V₂MoCrN₄ in P-6m2, on the lattice of Ta2MoCrN4
functional: r2SCAN meta-GGA
density of electronic states g(E) within roughly 0.2 eV on either side of the Fermi level: 0.557 states/eV per atom

Fr₂AsOF₅ in I4mm, at 3 GPa
functional: r2SCAN meta-GGA
conduction-band effective mass: 0.68 m_0

RbLiPtF₆ in P-31c
functional: HSE06 hybrid DFT
remark: doubtful: it includes the strain energy of another functional's geometry
ΔE_f: -2.26 eV per atom

Au₄Bi₃Sb in I4/mmm
functional: r2SCAN meta-GGA
mass density: 12.80 g/cc
average nearest-neighbor distance ⟨d_NN⟩: 2.891 Å
unit-cell edge length a: 5.846 Å
c lattice constant: 11.66 Å
mean distance between the bismuth site and the 6 closest atoms: 2.928 Å

CrAl in Pm-3m
functional: PBEsol+SOC
density of electronic states g(E) within roughly 0.4 eV on either side of the Fermi level: 1.202 states/eV per atom
largest on-site spin moment: 2.732 Bohr magnetons
maximum absolute local orbital moment: 0.002 Bohr magnetons

RbBaCl₃ in P4/mbm
functional: HSE06 hybrid DFT
ΔE_f: -2.41 eV per atom

BaAgGa3 in I4mm, +1.12% shear strain between [001] and [100]
functional: r2SCAN meta-GGA
average nearest-neighbor distance ⟨d_NN⟩: 2.832 Å
shortest bond length from Ga to its first coordination sphere: 2.669 Å
longest Ga–X distance (X = first-shell neighbor): 2.712 Å

W₃VS₂Se₄Te₂ in P3m1
functional: r²SCAN+D3(BJ)
ΔE_f: -0.59 eV per atom

SnS in P4/nmm, started as Cmce
functional: r²SCAN+rVV10
ΔE relative to P4/nmm: -1.09 meV atom⁻¹

Fe2AgGa3 in P4/mmm
functional: PBEsol+DMFT
largest lasting magnetic moment of any d shell in the paramagnetic regime: 0.557 Bohr magnetons
maximum short-time (τ = 0) d-shell moment: 1.774 Bohr magnetons
quasiparticle mass enhancement 1/Z: 1.668

YSc₂In₂N₅ in R3m, +1.5% uniaxial strain along [0001]
functional: r2SCAN meta-GGA
volume per atom: 12.7 Å³/atom

Au₂CoGeS₄ in Pmn2₁
functional: r2SCAN meta-GGA
remark: not the ground state
ΔE_f: -0.22 eV per atom

YAu₂Al₂ in I4/mmm
functional: r2SCAN meta-GGA
density of electronic states g(E) within roughly 0.2 eV on either side of the Fermi level: 0.471 states/eV per atom

Au₃AgIn₃Sb₂ in C222
functional: HSE06 hybrid DFT
remark: doubtful: it includes the strain energy of another functional's geometry
ΔE_f: -0.11 eV per atom

Fe₄CoPd₂Ni in I4/mmm, +2.4% biaxial strain in the (001) plane
functional: DFT (PBEsol)
density of electronic states g(E) within roughly 0.2 eV on either side of the Fermi level: 0.817 states/eV per atom
DOS spin polarization near E_F: -62.90 %
largest on-site spin moment: 2.764 Bohr magnetons
magnetocrystalline anisotropy per atom (positive favours an easy axis over an easy plane): -0.003 meV atom⁻¹
magnetocrystalline anisotropy energy density (positive for an easy axis): -0.035 MJ/m³
m_L (most magnetic element): 0.059 Bohr magnetons

K2SnAs2 in Ibam
functional: HSE06 hybrid DFT
calculated minimum vertical band gap: 1.809 eV
harmonic average of the effective mass of holes over crystal directions: 1.340 m_0

ZnWN₂ in P6₃/mmc
functional: HSE06 hybrid DFT
C13: 130.8 GPa
C33: 532.1 GPa
C44: 72.88 GPa
Poisson's ratio ν_H in the Hill approximation: 0.302
polycrystalline longitudinal sound velocity: 6.372 km s⁻¹
shear sound speed (polycrystalline): 3.395 km s⁻¹

InAsSSe₂ in P3m1
functional: rev-vdW-DF2
ΔE_f: -0.34 eV per atom

AsPTe₂S₄ in P1
functional: DFT (PBEsol)
unit-cell edge length a: 4.760 Å
cell length b: 5.889 Å
c lattice constant: 8.526 Å
mass density: 3.619 g/cc
average nearest-neighbor distance ⟨d_NN⟩: 2.242 Å

Y₃Rh₂ZnIn₃ in P-62m
functional: r2SCAN meta-GGA
mass density: 7.612 g/cc
average nearest-neighbor distance ⟨d_NN⟩: 2.868 Å
unit-cell edge length a: 7.707 Å
c lattice constant: 3.742 Å
mean distance between the zinc site and the 9 closest atoms: 2.901 Å

Rh₂Pt₃Cu₂ in R3m
functional: PET-OMat-S (machine-learned potential)
lowest zone-center optical phonon frequency (negative if imaginary): 37.12 1/cm

Ti₂OF₅ in Imm2
functional: SevenNet-l3i5 (machine-learned potential)
lowest zone-center optical phonon frequency (negative if imaginary): 49.57 1/cm

MgHgZn₂Te₄ in R3m
functional: HSE06 hybrid DFT
calculated minimum vertical band gap: 1.323 eV
harmonic average of the effective mass of holes over crystal directions: 0.238 m_0

CO₂ in Pbcn, -0.75% biaxial strain in the (100) plane
functional: rVV10
strain energy: 0.098 meV atom⁻¹
average in-plane stress (tensile positive): -0.150 GPa

Mg₃Sn₄GeO₈ in Pm
functional: rev-vdW-DF2
volume per atom: 16.2 Å³/atom

Co₃Mn₂Pd₂Ni in P-4m2
functional: DFT (PBEsol)
volume per atom: 12.1 Å³/atom

C₅H₈O₃ in C2/c
functional: r²SCAN+D3(BJ)
volume per atom: 8.3 Å³/atom
experiment: volume 8.71 Å³/atom (100 K, diffraction)

2H-WSSe in P63mc
functional: r²SCAN+rVV10
calculated minimum vertical band gap: 1.794 eV
experiment: WSSe (alloy, P63/mmc): optical gap 1.77 eV (1 layer, micro-photoluminescence peak)

Zn₇InN₂ in P4/mmm
functional: MACE-MPA-0 (machine-learned potential)
isotropic shear modulus μ (Hill approximation): 8.74 GPa
VRH-averaged elastic modulus E: 25.25 GPa
C11: 91.74 GPa
C12: 79.37 GPa
C13: 59.13 GPa
C33: 109.2 GPa

FeCuAs₂O₆ in R3
functional: DFT (PBEsol)
total magnetic moment per atom: 0.30 μB per atom

Sc₄TiNi₅ in P4/mmm
functional: DFT (PBEsol)
density of electronic states g(E) within roughly 0.2 eV on either side of the Fermi level: 0.836 states/eV per atom

Heusler VFe₂Al, -1% biaxial strain in the (001) plane
functional: r2SCAN meta-GGA
volume per atom: 11.2 Å³/atom